DFT results

We ran G₀W₀@r²SCAN on Cs2SeO4 (Pnma) and found that its smallest direct quasiparticle gap from G0W0 on top of r2SCAN is 7.62 eV and its r2SCAN-based G0W0 direct–fundamental gap difference is 0.00 eV. When ullmannite-type IrSbSe (start: r²SCAN) is calculated with G₀W₀@r²SCAN, the smallest direct quasiparticle gap from G0W0 on top of r2SCAN is 2.01 eV and the r2SCAN-based G0W0 direct–fundamental gap difference is 0.27 eV. We ran G₀W₀@r²SCAN on delafossite AgTaN2 (R-3m, no. 166) and found that its smallest direct quasiparticle gap from G0W0 on top of r2SCAN is 1.90 eV and its r2SCAN-based G0W0 direct–fundamental gap difference is 0.47 eV. When SrLa2Se4 (I-42d, no. 122) is calculated with G₀W₀@r²SCAN, the smallest direct quasiparticle gap from G0W0 on top of r2SCAN is 3.21 eV and the r2SCAN-based G0W0 direct–fundamental gap difference is 0.00 eV. When ZnBe3ReN5 (P21, no. 4) is calculated with G₀W₀@r²SCAN, the smallest direct quasiparticle gap from G0W0 on top of r2SCAN is 2.45 eV and the r2SCAN-based G0W0 direct–fundamental gap difference is 0.05 eV. We ran G₀W₀@r²SCAN on CaGa2N2 (P63/mmc, no. 194) (start: r²SCAN) and found that its smallest direct quasiparticle gap from G0W0 on top of r2SCAN is 2.48 eV and its r2SCAN-based G0W0 direct–fundamental gap difference is 0.00 eV. We ran G₀W₀@r²SCAN on SnP2Se6 (R3, no. 146) (start: r²SCAN) and found that its smallest direct quasiparticle gap from G0W0 on top of r2SCAN is 1.75 eV and its r2SCAN-based G0W0 direct–fundamental gap difference is 0.23 eV. When BeAlAsTe (Pca21, no. 29) (start: r²SCAN) is calculated with G₀W₀@r²SCAN, the smallest direct quasiparticle gap from G0W0 on top of r2SCAN is 3.04 eV and the r2SCAN-based G0W0 direct–fundamental gap difference is 0.03 eV. When Al2SiCN2 (Cmc21, no. 36) is calculated with G₀W₀@r²SCAN, the smallest direct quasiparticle gap from G0W0 on top of r2SCAN is 5.45 eV and the r2SCAN-based G0W0 direct–fundamental gap difference is 0.43 eV. We ran G₀W₀@r²SCAN on BaBiO2I (Cmcm, no. 63) (start: r²SCAN) and found that its smallest direct quasiparticle gap from G0W0 on top of r2SCAN is 4.70 eV and its r2SCAN-based G0W0 direct–fundamental gap difference is 0.24 eV. We ran G₀W₀@r²SCAN on KLiBeTe2 (I-4m2, no. 119) and found that its smallest direct quasiparticle gap from G0W0 on top of r2SCAN is 3.70 eV and its r2SCAN-based G0W0 direct–fundamental gap difference is 0.00 eV. When CdPt(BO3)2 (R-3, no. 148) (start: r²SCAN) is calculated with G₀W₀@r²SCAN, the smallest direct quasiparticle gap from G0W0 on top of r2SCAN is 4.47 eV and the r2SCAN-based G0W0 direct–fundamental gap difference is 0.00 eV. We ran G₀W₀@r²SCAN on Rb2Ni3Se4 (Fddd) (start: r²SCAN) and found that its smallest direct quasiparticle gap from G0W0 on top of r2SCAN is 1.38 eV and its r2SCAN-based G0W0 direct–fundamental gap difference is 0.10 eV. We ran G₀W₀@r²SCAN on BaBeSiO4 (P63, no. 173) (start: r²SCAN) and found that its smallest direct quasiparticle gap from G0W0 on top of r2SCAN is 7.60 eV and its r2SCAN-based G0W0 direct–fundamental gap difference is 0.13 eV. When BaGaSiH (P3m1, no. 156) (start: r²SCAN) is calculated with G₀W₀@r²SCAN, the smallest direct quasiparticle gap from G0W0 on top of r2SCAN is 1.59 eV and the r2SCAN-based G0W0 direct–fundamental gap difference is 0.51 eV. When potassium tetrachloropalladate (K2PdCl4) (P4/mmm, no. 123) (start: r²SCAN) is calculated with G₀W₀@r²SCAN, the smallest direct quasiparticle gap from G0W0 on top of r2SCAN is 4.25 eV and the r2SCAN-based G0W0 direct–fundamental gap difference is 0.24 eV. When K2PdCl4 (P4/mmm) is measured, the optical gap is 1.83 eV (single crystal, 8 K, optical absorption). We ran G₀W₀@r²SCAN on lithium pertechnetate (LiTcO4) (Cmcm, no. 63) and found that its smallest direct quasiparticle gap from G0W0 on top of r2SCAN is 5.85 eV and its r2SCAN-based G0W0 direct–fundamental gap difference is 0.00 eV. We ran G₀W₀@r²SCAN on Zr5Ir5Bi3Sb2 (Imm2) (start: r²SCAN) and found that its smallest direct quasiparticle gap from G0W0 on top of r2SCAN is 1.32 eV and its r2SCAN-based G0W0 direct–fundamental gap difference is 0.00 eV. We ran G₀W₀@r²SCAN on zinc disulfate (ZnS2O7) (P21/c, no. 14) (start: r²SCAN) and found that its smallest direct quasiparticle gap from G0W0 on top of r2SCAN is 8.78 eV and its r2SCAN-based G0W0 direct–fundamental gap difference is 0.00 eV. When potassium hydrogen sulfide (KSH) (P21/m, no. 11) is calculated with G₀W₀@r²SCAN, the smallest direct quasiparticle gap from G0W0 on top of r2SCAN is 5.96 eV and the r2SCAN-based G0W0 direct–fundamental gap difference is 0.00 eV. We ran G₀W₀@r²SCAN on quicklime (CaO) (start: r²SCAN) and found that its smallest direct quasiparticle gap from G0W0 on top of r2SCAN is 6.90 eV and its r2SCAN-based G0W0 direct–fundamental gap difference is 0.45 eV. In the lab, it shows a smallest direct gap of 7.08 eV (assigned to Γ though others put the least direct gap at X, at an unstated temperature). When tin(II) bromide (SnBr2) (Fm-3m, no. 225) (start: r²SCAN) is calculated with G₀W₀@r²SCAN, the smallest direct quasiparticle gap from G0W0 on top of r2SCAN is 4.22 eV and the r2SCAN-based G0W0 direct–fundamental gap difference is 0.74 eV. In the lab, SnBr2 (Pnma) shows a band gap of 3.4 eV (powder, 300 K, diffuse reflectance). When yttrium pentaphosphide (YP5) (P21/m, no. 11) is calculated with G₀W₀@r²SCAN, the smallest direct quasiparticle gap from G0W0 on top of r2SCAN is 1.38 eV and the r2SCAN-based G0W0 direct–fundamental gap difference is 0.61 eV. When Cs2LiInF6 (Fm-3m, no. 225) (start: r²SCAN) is calculated with G₀W₀@r²SCAN, the smallest direct quasiparticle gap from G0W0 on top of r2SCAN is 9.80 eV and the r2SCAN-based G0W0 direct–fundamental gap difference is 0.03 eV.